Calculated properties

[AM05] ordered Hf₀.₅Ti₀.₅Al₃ (P4/mmm, No. 123): electronic DOS in a window of about ±0.2 eV centered on the Fermi energy = 0.550 states/eV per atom
[sX-LDA] In (Cmcm) (remark: doubtful: the k-mesh, or the interpolation on it, may be too coarse): electronic DOS in a window of about ±0.2 eV centered on the Fermi energy = 0.439 states/eV per atom
[MS-B86bl] CaAg₄P₂ (Cmmm, No. 65), under biaxial strain of +0.8% in the (001) plane: electronic DOS in a window of about ±0.2 eV centered on the Fermi energy = 0.255 states/eV per atom
[r2SCAN] H-phase Ti₂AlN, ε = +2% along [1-100], all other strain components zero: electronic DOS in a window of about ±0.2 eV centered on the Fermi energy = 0.461 states/eV per atom, E_strain = 5.272 meV/atom, tension-positive uniaxial stress = 6.359 GPa
[r2SCAN] Ta₄Nb₅ (P-3m1, No. 164), at the lattice parameters of Ta₄W₅: electronic DOS in a window of about ±0.2 eV centered on the Fermi energy = 1.194 states/eV per atom
[PBEsol+SOC] In₂NAs (P-4m2, No. 115), under biaxial strain of -0.8% in the (001) plane: electronic DOS in a window of about ±0.2 eV centered on the Fermi energy = 0.197 states/eV per atom, mean Fermi velocity ⟨v_F⟩ = 2.835 10⁵ m/s
[vdW-DF3-opt1] Ge₃S₂Se₂Te₂ (P3m1, No. 156), at the lattice parameters of Hf₃S₂Se₂Te₂: electronic DOS in a window of about ±0.2 eV centered on the Fermi energy = 0.540 states/eV per atom
[r2SCAN] LaCoGa₅ (P4/mmm, No. 123): electronic DOS in a window of about ±0.2 eV centered on the Fermi energy = 0.319 states/eV per atom
[r2SCAN] ScZn2Al3 (P6/mmm): electronic DOS in a window of about ±0.2 eV centered on the Fermi energy = 0.436 states/eV per atom
[LAK] AlB2-type CrB2 (P6/mmm): electronic DOS in a window of about ±0.2 eV centered on the Fermi energy = 0.300 states/eV per atom, mean Fermi velocity ⟨v_F⟩ = 4.389 10⁵ m/s, spin polarization near the Fermi level = 54.86 %, maximum local spin moment = 2.319 Bohr magnetons [experiment: ordered moment = 0.5 μB (hexagonal C32 (AlB2-type), single crystal, for Cr, neutron scattering)]
[HSE06] CV2 (P-3m1), +1.8% shear strain between [0001] and [1-100]: electronic DOS in a window of about ±0.2 eV centered on the Fermi energy = 0.291 states/eV per atom, mean Fermi velocity ⟨v_F⟩ = 2.846 10⁵ m/s, E_strain = 0.325 meV/atom, τ = 0.716 GPa
[LDA] LuAl₂Si₂ (P-3m1, No. 164), under biaxial strain of -0.8% in the (0001) plane: electronic DOS in a window of about ±0.2 eV centered on the Fermi energy = 0.322 states/eV per atom
[vdW-DF-C09] VW₂CN₂ (C2, No. 5), at p = 15 GPa: electronic DOS in a window of about ±0.2 eV centered on the Fermi energy = 0.331 states/eV per atom
[r2SCAN] BaTiAs₂ (P6₃/mmc, No. 194), at the lattice parameters of BaHfAs₂: electronic DOS in a window of about ±0.2 eV centered on the Fermi energy = 0.252 states/eV per atom
[r2SCAN] GeTaSi₂C₃Sn (Cm, No. 8): electronic DOS in a window of about ±0.2 eV centered on the Fermi energy = 0.348 states/eV per atom
[SOGGA11] Zr3CN2 (Cm), on the lattice of Nb3CN2: electronic DOS in a window of about ±0.2 eV centered on the Fermi energy = 0.431 states/eV per atom
[r2SCAN] MoZn₈ (I4/mmm, No. 139), at the lattice parameters of MoPd₈: electronic DOS in a window of about ±0.2 eV centered on the Fermi energy = 0.417 states/eV per atom
[r2SCAN] TiGaB (P-6m2, No. 187), under biaxial strain of -0.5% in the (0001) plane: electronic DOS in a window of about ±0.2 eV centered on the Fermi energy = 0.145 states/eV per atom, E_strain = 0.880 meV/atom, mean in-plane stress (negative in compression) = -2.363 GPa
[r2SCAN] Ru₃Al₂Si (Cmmm, No. 65): electronic DOS in a window of about ±0.2 eV centered on the Fermi energy = 0.560 states/eV per atom
[LDA+SOC] Ti₄WRu₃ (P4/mmm, No. 123), at the lattice parameters of Ti₄WCo₃ (remark: doubtful): electronic DOS in a window of about ±0.2 eV centered on the Fermi energy = 0.566 states/eV per atom
[BLYP] SrNi3ZnAl (P2/m): electronic DOS in a window of about ±0.2 eV centered on the Fermi energy = 0.570 states/eV per atom
[WC] TaZnGe2 (P4/mmm): electronic DOS in a window of about ±0.2 eV centered on the Fermi energy = 0.443 states/eV per atom, mean Fermi velocity ⟨v_F⟩ = 7.620 10⁵ m/s
[optB88-vdW] TiNbVBi (I4/mmm, No. 139), (100) in-plane biaxial strain of +1%, no out-of-plane cell relaxation: electronic DOS in a window of about ±0.2 eV centered on the Fermi energy = 0.834 states/eV per atom
[PBEsol+D3(BJ)] AuCu₂SbS₄ (I-42m, No. 121), under uniaxial strain of -1% in the [001] direction: electronic DOS in a window of about ±0.2 eV centered on the Fermi energy = 0.144 states/eV per atom
[HSE06] Y₂NiZnSi₂ (Pmm2, No. 25): electronic DOS in a window of about ±0.2 eV centered on the Fermi energy = 0.402 states/eV per atom
[r2SCAN] YNiGe (P4/nmm, No. 129): electronic DOS in a window of about ±0.2 eV centered on the Fermi energy = 0.842 states/eV per atom, unscreened plasma energy averaged over polarisation directions = 3.105 eV, ω_p (basal plane) = 3.369 eV, direction-averaged ρλ = 15.47 10⁻¹⁶ Ω m², ρλ figure of merit for basal-plane transport = 12.64 10⁻¹⁶ Ω m², ρ_0 × λ (∥ c) = 28.01 10⁻¹⁶ Ω m²
[HSE06] Hf3TiBi2P2 (P3m1): electronic DOS in a window of about ±0.2 eV centered on the Fermi energy = 0.202 states/eV per atom
[HSE06] Mo₂BC (molybdenum borocarbide) (Amm2, No. 38): electronic DOS in a window of about ±0.2 eV centered on the Fermi energy = 0.374 states/eV per atom, mean Fermi velocity ⟨v_F⟩ = 7.362 10⁵ m/s, Voigt–Reuss–Hill shear modulus = 150.4 GPa, isotropic Young's modulus in the Voigt–Reuss–Hill (VRH) scheme = 395.2 GPa, Poisson's ratio (Voigt–Reuss–Hill average) = 0.314, polycrystalline longitudinal sound velocity = 7.838 km/s [experiment: Mo2BC (orthorhombic, Cmcm): Young's modulus = 460 GPa]
[PBEsol+SOC] Lu₂MnCo₂ (Immm, No. 71): electronic DOS in a window of about ±0.2 eV centered on the Fermi energy = 1.013 states/eV per atom, maximum local spin moment = 2.182 Bohr magnetons, largest absolute orbital contribution to an atom's magnetic moment = 0.011 Bohr magnetons
[r2SCAN] ordered ScZn₂Al₀.₅Ga₁.₅ (C222, No. 21): electronic DOS in a window of about ±0.2 eV centered on the Fermi energy = 0.231 states/eV per atom
[HSE12s] La₂NiAg (P4/mmm, No. 123): electronic DOS in a window of about ±0.2 eV centered on the Fermi energy = 0.916 states/eV per atom, mean Fermi velocity ⟨v_F⟩ = 4.600 10⁵ m/s
[WC] Re (Pm-3n): electronic DOS in a window of about ±0.2 eV centered on the Fermi energy = 1.050 states/eV per atom